Formula; Space group; Case; Functional; Remark; Result; experiment
B32 NaIn; -; -; DFT (LDA); -; cell volume per atom 23 A^3/atom; volume = 24.63 Å³/atom (diffraction)
tetragonal TaVSe5; I4mm, No. 107; at 1.5 GPa; DFT-PBEsol; -; volumetric change -3.235 %; -
cubic GeSnO3; Pm-3m, No. 221; -; DFT-PBE; without LO-TO splitting; highest-frequency Γ mode without LO–TO splitting 696 cm-1; -
orthorhombic PtNi3Si4; Pmc21, No. 26; +3% biaxial strain in the (001) plane, other dimensions held; PET-MAD-S 1.6 (machine-learned potential); -; "ΔE vs. the undeformed cell 22.97 meV per atom; average in-plane stress (tensile positive) 8.952 GPa"; -
tetragonal CuSn2; I4/mmm, No. 139; -; DFT-PBE; -; cell volume per atom 22 A^3/atom; -
AlIn3O6; R3; -; DFT-PBE; doubtful: it includes the strain energy of another functional's geometry; E_form -1.8 eV per atom; -
tetragonal CaNbO2S; P4/mmm, No. 123; on the lattice of SrNbO2S; PW91; -; average DOS within approximately ±0.2 eV of the Fermi level 0.269 states/eV per atom; -
hexagonal MoC2; P6222, No. 180; -; DFT-r2SCAN; -; cell volume per atom 9 A^3/atom; -
Bi4S3Te3; P2/m; -; PBE+D3(BJ); -; "cell parameter a 7.132 Å; b-axis length 4.190 Å; cell length c 10.07 Å; density 7.367 g cm⁻³; mean nearest-neighbour (NN) spacing 2.859 Å; angle β between the conventional lattice vectors a and c 100.1 degrees"; -
cubic CaNi3Cr4O12; Im-3, No. 204; -; DFT-r2SCAN; -; magnetic moment per atom 0.7 μB per atom; -
hexagonal InBSi; P63/mmc, No. 194; -; DFT-r2SCAN; -; cell volume per atom 17 A^3/atom; -
orthorhombic Pb2In2O5; Ima2, No. 46; -; SevenNet-l3i5 (machine-learned potential); -; B0 66 GPa; -